Calculated properties

BaCdS<sub>2</sub> (Pnma), Zn<sub>Cd</sub> center, 1 in 8 by PBEsol -> cell length a 7.180 Å, b-axis lattice constant 4.133 Å, unit cell dimension c 13.83 Å, ⟨d<sub>NN</sub>⟩ (dopant site, 5-fold coordination) 2.656 Å, ΔV<sub>atom</sub>/V<sub>atom</sub> -0.116 %
GaAl<sub>5</sub>P<sub>3</sub>As<sub>3</sub> (Pm) by r2SCAN -> cell length a 6.822 Å, b-axis lattice constant 3.939 Å, unit cell dimension c 9.646 Å
Sc<sub>4</sub>TiSb<sub>5</sub> (I4/mmm) by r2SCAN -> cell length a 4.115 Å, unit cell dimension c 29.09 Å, theoretical density 5.639 g/cc, mean nearest-neighbour (NN) spacing 2.877 Å, minimum interatomic distance 2.816 Å
La<sub>2</sub>PtPd<sub>3</sub>Al<sub>4</sub> (P-4m2) by r2SCAN -> cell length a 4.389 Å, unit cell dimension c 10.21 Å
GaAl<sub>2</sub>BAs<sub>4</sub> (R3m), Si<sub>Ga</sub> center, 1 in 4 by r2SCAN -> cell length a 3.875 Å, unit cell dimension c 37.85 Å, ⟨d<sub>NN</sub>⟩ (dopant site, 4-fold coordination) 2.372 Å, ΔV<sub>atom</sub>/V<sub>atom</sub> -0.529 %
rhombohedral chromic chloride by r2SCAN+rVV10 -> cell length a 5.950 Å, unit cell dimension c 17.15 Å, theoretical density 3.000 g/cc, mean nearest-neighbour (NN) spacing 2.343 Å, mean interlayer d-spacing 5.717 Å [measured: a = 5.942, c = 17.333 Å (rhombohedral layered, 225 K, hexagonal setting, single crystal diffraction); CrCl3 (hexagonal): density 2.87 g/cm³ (298 K)]
CaGa3Al (I4mm), Ge substituting for Al, 1 in 9 by r2SCAN -> cell length a 4.353 Å, unit cell dimension c 10.67 Å, ⟨d<sub>NN</sub>⟩ (dopant site, 5-fold coordination) 2.588 Å, ΔV<sub>atom</sub>/V<sub>atom</sub> 0.156 %
AlNbCN (P3m1) by r2SCAN -> cell length a 3.470 Å, unit cell dimension c 13.99 Å
Cu<sub>9</sub>Al<sub>2</sub>Ge (P4/mmm) by r2SCAN -> cell length a 3.643 Å, unit cell dimension c 10.99 Å
dicalcium cuprate (Immm) by r2SCAN -> cell length a 3.248 Å, b-axis lattice constant 3.785 Å, unit cell dimension c 12.10 Å, theoretical density 4.281 g/cc, mean nearest-neighbour (NN) spacing 2.046 Å, minimum interatomic distance 1.892 Å [measured: a = 3.259, b = 3.779, c = 12.239 Å (diffraction, on the paper's own axes), density 4.21 g/cm³ (single crystal, X-ray density)]
InPS<sub>2</sub>Se<sub>2</sub> (P1), Cl<sub>S</sub> center (site 1 of 2), 1 in 12 by HSE06 -> cell length a 5.917 Å, b-axis lattice constant 6.036 Å, unit cell dimension c 6.212 Å, ΔV<sub>atom</sub>/V<sub>atom</sub> 2.036 %
ZrSnSe<sub>4</sub> (P2<sub>1</sub>/m) by r2SCAN+D3(BJ) -> cell length a 9.032 Å, b-axis lattice constant 3.802 Å, unit cell dimension c 9.152 Å